GGA-PBE gives GeSi2O6 (space group #5) a calculated largest spacing between adjacent energy levels near the Fermi level of 4.557 eV and a calculated E_gap (HOMO-LUMO) of 4.557 eV.
HSE06@PBE predicts that MgHgS2 (space group #160) (+1.5% biaxial strain in the (0001) plane ({111} of the parent cubic lattice)) has a calculated largest spacing between adjacent energy levels near the Fermi level of 1.639 eV and a calculated E_gap (HOMO-LUMO) of 1.639 eV.
SCAN gives a Hg-on-Ga substitution in chalcopyrite AgGaSe2 (1 of 8 replaced) a calculated largest spacing between adjacent energy levels near the Fermi level of 0.527 eV and a calculated E_gap (HOMO-LUMO) of 0.000 eV. When undoped AgGaSe2 (I-42d) is measured, the band gap is 1.83 eV (direct).
PBE0 gives InGa3TeSe3 (space group P3m1) a calculated largest spacing between adjacent energy levels near the Fermi level of 1.300 eV and a calculated E_gap (HOMO-LUMO) of 1.300 eV.
PBE+D3 gives a neutral Te vacancy in Ga4TeSe2S (space group #156) (cell size N_atoms = 32) a calculated largest spacing between adjacent energy levels near the Fermi level of 0.379 eV and a calculated E_gap (HOMO-LUMO) of 0.379 eV.
revPBE predicts that Ge7Si3 (space group R3m) has a calculated largest spacing between adjacent energy levels near the Fermi level of 0.504 eV and a calculated E_gap (HOMO-LUMO) of 0.504 eV.
HSE06@PBE predicts that Hf2GeSiO8 (space group #5) has a calculated largest spacing between adjacent energy levels near the Fermi level of 6.344 eV and a calculated E_gap (HOMO-LUMO) of 6.344 eV.
GGA-PBEsol predicts that a neutral O vacancy (site 2 of 4) in LaScSi2O7 (space group C2) (33-atom cell) has a calculated largest spacing between adjacent energy levels near the Fermi level of 3.648 eV and a calculated E_gap (HOMO-LUMO) of 3.648 eV.
r²SCAN0 predicts that a neutral Si vacancy (site 2 of 2) in SiCO4 (space group P2) (36-atom cell) has a calculated largest spacing between adjacent energy levels near the Fermi level of 4.804 eV, a calculated E_gap (HOMO-LUMO) of 4.425 eV, a total spin magnetic moment of the cell of 4 μ_B and a maximum site-projected spin moment of 0.665 μ_B.
r²SCAN+rVV10 gives a neutral Si vacancy in stishovite (SiO2) (space group P42/mnm) (24-atom cell) (remark: doubtful: the moment doesn't fit the electron count, so bands are partly filled on this k-mesh) a calculated largest spacing between adjacent energy levels near the Fermi level of 6.326 eV and a calculated E_gap (HOMO-LUMO) of 0.000 eV. In experiments on undoped SiO2 (P42/mnm), the optical gap is 8.75 eV (single crystal, 290 K, optical absorption threshold).
GGA-PBE predicts that CsGeBr2I (space group #6) has a calculated largest spacing between adjacent energy levels near the Fermi level of 0.489 eV and a calculated E_gap (HOMO-LUMO) of 0.489 eV.
TPSS gives a neutral Te vacancy (site 2 of 5) in Cd4ZnTe5 (space group Cm) (30-atom cell) a calculated largest spacing between adjacent energy levels near the Fermi level of 0.913 eV and a calculated E_gap (HOMO-LUMO) of 0.913 eV. Measurements on undoped Cd4ZnTe5 (alloy, F-43m) find a band gap of 1.57 eV (300 K, optical transmission cut-on).
LDA gives neutral Sc on the In site in ScInN2 (space group #166) (cell size N_atoms = 28) a calculated largest spacing between adjacent energy levels near the Fermi level of 1.663 eV and a calculated E_gap (HOMO-LUMO) of 1.663 eV.
r²SCAN gives a neutral Rb vacancy (12-fold site) in Rb3TaO8 (space group I-42m) (24-atom cell) a calculated largest spacing between adjacent energy levels near the Fermi level of 3.800 eV and a calculated E_gap (HOMO-LUMO) of 0.000 eV.
PBE0 predicts that a Se-on-P substitution in Al3PAsSb (space group #156) (1 of 4 replaced) has a calculated largest spacing between adjacent energy levels near the Fermi level of 0.802 eV and a calculated E_gap (HOMO-LUMO) of 0.000 eV.
LDA gives a Se-on-P substitution in Al2AsP (space group #115) (1 of 8 replaced) a calculated largest spacing between adjacent energy levels near the Fermi level of 1.289 eV and a calculated E_gap (HOMO-LUMO) of 0.000 eV.
HSE gives HfZrTi2O8 (space group #3) a calculated largest spacing between adjacent energy levels near the Fermi level of 4.693 eV and a calculated E_gap (HOMO-LUMO) of 4.693 eV.
GGA-PBEsol gives a neutral N vacancy (site 1 of 8) in Al2InGa9N12 (space group #8) (cell size N_atoms = 24) a calculated largest spacing between adjacent energy levels near the Fermi level of 2.297 eV and a calculated E_gap (HOMO-LUMO) of 0.000 eV.
HSE predicts that wurtzite MgTe (space group P63mc) has a calculated largest spacing between adjacent energy levels near the Fermi level of 3.181 eV and a calculated E_gap (HOMO-LUMO) of 3.181 eV. When it is measured, the band gap is 3.49 eV (β, wurtzite, direct).
HSE06@PBE gives neutral Na on the Li site in NaLiNb2O6 (space group #146) (cell size N_atoms = 40) a calculated largest spacing between adjacent energy levels near the Fermi level of 6.039 eV and a calculated E_gap (HOMO-LUMO) of 6.039 eV.
HSE predicts that a Sb-on-Se substitution in 2H-WSSe (1 of 8 replaced) has a calculated largest spacing between adjacent energy levels near the Fermi level of 1.062 eV and a calculated E_gap (HOMO-LUMO) of 0.000 eV. In the lab, WSSe (P3m1) shows an optical gap of 1.89 eV (film, 1 layer, 4 K, reflectance contrast and photoluminescence).
GGA-PBEsol gives GaAl2N3 (space group #156) a calculated largest spacing between adjacent energy levels near the Fermi level of 2.957 eV and a calculated E_gap (HOMO-LUMO) of 2.957 eV. Experiment gives GaAl2N3 (alloy, P63mc) a band gap of 4.87 eV (film, optical transmittance and reflectance).
HSE gives neutral B on the Ga site in GaBN2 (space group #156) (cell size N_atoms = 36) a calculated largest spacing between adjacent energy levels near the Fermi level of 4.775 eV and a calculated E_gap (HOMO-LUMO) of 4.775 eV.
r²SCAN+D3(BJ) gives Li substituting for Be in BeCdHgSe3 (space group P3m1) (1 in 4) a calculated largest spacing between adjacent energy levels near the Fermi level of 0.766 eV and a calculated E_gap (HOMO-LUMO) of 0.000 eV.